Computed values

TiScN₂ [P4/mmm, No. 123] by DFT-r2SCAN => lowest optical phonon at the zone centre (negative if imaginary) 278.9 cm⁻¹
PtVSe₄ [C2/m, No. 12] by optB88-vdW => magnetic moment 0.2 μB per atom
Ta2W3N5 [P-6m2] by PET-OMat-S (machine-learned potential) => bulk modulus 341 GPa
Ir2NiCuAl4 [Cmmm] by DFT-PBEsol => volume 13 Å³ per atom
BaCaHf2O6 [P4/mmm] by DFT-r2SCAN (remark: doubtful) => hole mass (harmonic mean over directions) 1.257 m_e
WHfCN [P4/mmm, No. 123] by DFT-r2SCAN => density of states within about 0.2 eV of the Fermi level 0.391 states/eV per atom, mean Fermi velocity 7.329 10⁵ m/s
Al3N2P [Imm2] by PET-OMat-S (machine-learned potential) => volume 13 Å³ per atom
NiCoIrMo [Pmmm, No. 47], in the NbIrCoNi lattice by TPSS => density of states within about 0.2 eV of the Fermi level 1.074 states/eV per atom, mean Fermi velocity 2.649 10⁵ m/s, spin polarisation near the Fermi level 7.93 %, largest spin moment on one atom 0.956 μB
ordered W₀.₅Mo₀.₅S₁.₅Se₀.₅ [P3m1, No. 156], [11̄00] axis strained uniaxially by +1.5% by PET-OMat-S+D3(BJ) (machine-learned potential) => volume 18 Å³ per atom
ordered W₀.₅Mo₀.₅SSe [P6̄m2, No. 187] by PBE0 => calculated band gap 2.0 eV; vs expt.: W0.5Mo0.5SSe (alloy, P63/mmc): optical gap 1.74 eV (nanostructure, UV-Vis absorbance)
PtPdSi₂ [Pmn2₁, No. 31] by DFT-PBE => volume 15 Å³ per atom
ordered W₀.₅Mo₀.₅O₃ [Pmm2, No. 25] by DFT-PBEsol => formation energy -2.1 eV per atom
MnCs₂Te₂ [Ibam, No. 72], [010] axis strained uniaxially by -1.5% by MACE-MPA-0 (machine-learned potential) => energy relative to the unstrained cell 0.623 meV/atom, uniaxial stress, positive in tension -0.300 GPa
CuH [P63mc] by DFT-PBE (remark: without LO-TO splitting) => highest zone-center phonon 1133 cm⁻¹
Pt₂AgAsO₄ [Immm, No. 71] by DFT-PBE => formation energy -0.1 eV per atom
Nb₂Ti₃CN₄ [R3m, No. 160] by PET-OMAD-S (machine-learned potential) => bulk modulus 272 GPa